Compound & Space group & System & Functional & Remark & Top optical phonon [cm⁻¹] & experimental value \\
\hline
ordered Sc$_{0.6}$Al$_{0.4}$N & R-3m & (0001)-plane biaxial strain: +1% & PBEsol & without LO-TO splitting & 719 & - \\
AlTe & Fm-3m & uniaxial ε_[001] = +1.5%, ε$_⊥$ = 0 & LDA & without LO-TO splitting & 156 & - \\
Mo$_5$Pt$_3$ & Cmmm & - & HSE06 & without LO-TO splitting & 243 & - \\
HfZr$_2$C$_3$ & P3m1 & - & PBEsol & without LO-TO splitting & 663 & - \\
Sc$_3$VP$_4$ & P3m1 & - & HSE06 & without LO-TO splitting & 384 & - \\
TiRuPdGa & I-4m2 & - & PET-OMat-S (machine-learned potential) & without LO-TO splitting & 241 & - \\
IrCu3Ag2 & P-3m1 & - & r2SCAN & without LO-TO splitting & 231 & - \\
Ga$_2$Al$_2$N$_3$As & Cm & - & r2SCAN & without LO-TO splitting & 664 & - \\
Zr4W & I4/m & - & PBEsol & without LO-TO splitting & 191 & - \\
Nb2PtSi2 & Immm & - & HISS & without LO-TO splitting & 530 & - \\
CuAlS2 & P63/mmc & -1.2% uniaxial strain along [11-20] & r2SCAN & without LO-TO splitting & 507 & unstrained CuAlS2 (I-42d): highest zone-centre phonon 446 cm⁻¹ (single crystal, 300 K, Raman scattering) \\
ordered ZnAl$_{1.5}$In$_{0.5}$O$_4$ & R-3m & - & r2SCAN & without LO-TO splitting & 716 & - \\